First-principles data

We ran r²SCAN on C$_{5}$Si (No. 156) and found that its theoretical smallest direct gap is 3.640 eV.

When tetragonal SRO (No. 140) (-0.75% (001) biaxial strain) is calculated with PBEsol, the strain normal to the (001) plane is 0.640 %.

When germanium monotelluride (No. 186) is calculated with LDA (remark: doubtful: it includes the strain energy of another functional's geometry), the energy relative to the R3m structure is 181.6 meV/atom.

When zinc silicon nitride (No. 156) (+2% (11$\bar{2}$0) biaxial strain) is calculated with HSE06@PBE, the theoretical band gap is 1.80 eV.

When B2 cobalt aluminide is calculated with LDA, the density of states within about 0.2 eV of the Fermi level is 0.394 states/eV per atom, the mean Fermi velocity is 3.389 10⁵ m/s, the shear modulus (Hill average) is 126.3 GPa, the Young's modulus (Hill average) is 315.0 GPa, the elastic constant C11 is 323.9 GPa and the elastic constant C12 is 149.2 GPa. Experiment gives it a Young's modulus of 300 GPa (B2, 250 K).

When manganese phosphorus trisulfide (No. 12) (-0.8% (001) biaxial strain) is calculated with rev-vdW-DF2, the largest spin moment on one atom is 4.141 μB, the energy relative to the unstrained cell is 1.201 meV/atom and the mean in-plane stress, positive in tension is -1.086 GPa. When unstrained MnPS3 (monoclinic layered, antiferromagnetic, C2/m) is measured, the ordered moment is 4.43 μB (for Mn, neutron powder diffraction).

We ran r2SCAN+rVV10 on AuIn (Pm-3m) and found that its theoretical band gap is 0.00 eV. As measured, AuIn (phase not stated) has a band gap of 0 eV (a metal, no gap).

We ran PBEsol on hafnia (No. 137) (-3.6% biaxial (100) strain at constant perpendicular cell length) and found that its mean distance to the nearest neighbour is 2.053 Å, its shortest distance from O to its first shell of neighbours is 2.043 Å and its longest distance from O to its first shell of neighbours is 2.073 Å.

We ran SevenNet-l3i5 (machine-learned potential) on Ta$_{2}$NbN$_{3}$ (No. 155) and found that its volume is 11.0 Å³ per atom.

We ran PBEsol on In$_{2}$GaP$_{3}$ (No. 44) (ε_[001] = -1.6%, uniaxial) and found that its volume is 23.4 Å³ per atom.

When ordered W$_{0.5}$Mo$_{0.5}$O$_{3}$ (No. 129) (10 GPa) is calculated with PBE, the theoretical band gap is 0.22 eV.

We ran LDA on La$_{2}$MnFeO$_{6}$ (No. 148) (ε_[0001] = +1%, uniaxial) (remark: not the ground state) and found that its magnetic moment is 0.10 μB per atom.